Calculated properties

Crystal  Space group  Case  Method  Remark  Result  measured
Na₄SSe  No. 123  +2% (001) biaxial strain, out-of-plane dimension fixed  AM05  doubtful  hole mass (harmonic mean over directions) 0.872 m_e  -
indium sodium oxide In₃Na₅O₄  No. 25  -1% [010] uniaxial strain  r2SCAN+D3(BJ)  -  calculated band gap 0.00 eV  -
GeSiO₄  No. 65  uniaxial [100] strain of +1.6%, laterally clamped  PBEsol  -  lowest optical phonon at the zone centre (negative if imaginary) 188.8 cm⁻¹; mean electronic relative permittivity 3.921  -
barium metatitanate  No. 20  +0.5% [001] uniaxial strain  PBEsol0  -  calculated smallest direct gap 4.369 eV  unstrained BaTiO3 (tetragonal, P4mm): smallest direct gap = 3.05 eV (single crystal, 298 K, from k^2 extrapolation, optical absorption edge)
Ba2SnTiO6  P4/mmm  +0.8% biaxial strain in the (001) plane  r2SCAN  -  energy relative to the unstrained cell 1.757 meV/atom; mean in-plane stress, positive in tension 2.582 GPa  -
palladium platinum silicide Pd₃Pt₃Si₂  No. 47  -  rSCAN  -  density of states within about 0.2 eV of the Fermi level 0.302 states/eV per atom  -
α-Mg3Bi2  P-3m1  -  PBEsol  without LO-TO splitting  top optical phonon 231 cm⁻¹  -
magnesium zinc oxide MgZnO₂  No. 160  -  MACE-MPA-0 (machine-learned potential)  without LO-TO splitting  top optical phonon 516 cm⁻¹  -
molybdenum(IV) telluride  -  free-standing 2D crystal, +1.2% uniaxial strain along the shortest lattice vector  MACE-MPA-0 (machine-learned potential)  without LO-TO splitting  top optical phonon 268 cm⁻¹  -
Y-Co-Ga compound YCoGa₅  No. 123  -  PBE  without LO-TO splitting  top optical phonon 245 cm⁻¹  -
B-diniobium pentoxide  No. 15  -  LDA  -  energy of formation -3.08 eV per atom  Nb2O5 (phase not stated): formation enthalpy = -455.2 kcal/mol (298 K, combustion calorimetry)
Hf₂CN  No. 166  +1% [0001] uniaxial strain  LDA  -  lattice constant a 3.194 Å; lattice constant c 15.83 Å; density 13.64 g/cm³; mean distance to the nearest neighbour 2.263 Å; shortest distance from C to its first shell of neighbours 2.258 Å; longest distance from C to its first shell of neighbours 2.258 Å  -
Ru-Co-Ni compound RuCo₄Ni₂  No. 8  (010) biaxial strain, ε = +0.8%  PBEsol  -  net moment 1.07 μB per atom  -
SnSiC₂  No. 160  (0001) biaxial strain, ε = +1.6%  PET-OMAD-S (machine-learned potential)  -  energy relative to the unstrained cell 7.439 meV/atom; mean in-plane stress, positive in tension 5.524 GPa  -
Au-Ag-In compound Au₅Ag₆In₃  No. 156  -  PBEsol  -  lattice constant a 2.990 Å; lattice constant c 32.52 Å; density 13.03 g/cm³; mean distance to the nearest neighbour 2.876 Å; shortest distance from Ag to its first shell of neighbours 2.840 Å; longest distance from Ag to its first shell of neighbours 2.990 Å  -
Hf-Li-Ga compound HfLiGa  No. 187  -  PET-OMAD-S (machine-learned potential)  -  shear modulus (Hill average) 50.10 GPa; Young's modulus (Hill average) 125.0 GPa; elastic constant C11 155.5 GPa; elastic constant C12 23.01 GPa; elastic constant C13 64.32 GPa; elastic constant C33 131.2 GPa  -
CoNiCuSn  P21/m  +0.75% uniaxial strain along [001]  PBE  -  lattice constant a 4.695 Å; lattice constant b 4.270 Å; lattice constant c 5.390 Å; density 9.218 g/cm³; mean distance to the nearest neighbour 2.570 Å; shortest distance from Ni to its first shell of neighbours 2.545 Å  -
strontium zirconium lead oxide Sr₂ZrPbO₆  No. 123  -  LDA  -  mean electron mass 0.19 electron masses  -
hafnium titanium silicide HfTi₇Si₈  No. 47  -  LAK  doubtful: it includes the strain energy of another functional's geometry  energy of formation -0.40 eV per atom  -
MnFeNi2  Pmmm  -3.6% uniaxial strain along [001]  MEAM (force field)  -  volume 11.4 Å³ per atom  -
TiSnSe4  -  sheet, +3.2% biaxial strain in its plane  PBE  -  energy relative to the unstrained cell 18.45 meV/atom; mean in-plane stress, positive in tension 1.938 N/m  -
titanium vanadium niobium oxide TiV₂NbO₈  No. 65  (100) biaxial strain, ε = +2.4%  MACE-MPA-0 (machine-learned potential)  -  volume 11.5 Å³ per atom  -
TaAsBr  -  free-standing 2D crystal  PBE  -  lattice constant a 3.494 Å; mean distance to the nearest neighbour 2.623 Å; height between the outermost atoms 3.447 Å  -
low quartz (silicon(IV) oxide)  -  -  PET-OMat-S+D3(BJ) (machine-learned potential)  without LO-TO splitting  top optical phonon 1129 cm⁻¹  highest zone-centre phonon = 1157 cm⁻¹ (1.5 K, infrared reflectivity fit)
magnesium aluminum boride MgAl₃B₈  No. 69  -  PBEsol  -  energy of formation -0.12 eV per atom  -
WSeO6  Cmm2  on the lattice of WMoO6  r2SCAN  -  mean distance to the nearest neighbour 1.708 Å; mean distance from the Se site to its 3 nearest neighbours 1.640 Å  -
scandium tantalum niobium nitride Sc₂TaNbN₄  No. 156  P3m1-type order, 20% pairs of dissimilar atoms  PET-OMAD-S (machine-learned potential)  -  energy relative to the P-6m2 order with 40% unlike pairs 165.6 meV/atom  -
Ti-Cr-Co compound TiCrCo₄  No. 216  -  PBEsol  -  net moment 1.15 μB per atom  -
zirconium tantalum carbide ZrTaC₂  No. 25  -  SevenNet-l3i5 (machine-learned potential)  -  volume 12.1 Å³ per atom  -
GaB₃N₂P₂  No. 25  -  MACE-MPA-0+D3(BJ) (machine-learned potential)  -  energy of formation -0.05 eV per atom  -
Zr₃Hf₂CN₄  No. 107  -  PET-OMat-S (machine-learned potential)  -  bulk modulus 236 GPa  -
cadmium monosulfide  No. 186  cell parameters taken from CdSe  PBE  -  bulk modulus 27 GPa  unstrained CdS (wurtzite, P63mc): bulk modulus = 62.6 GPa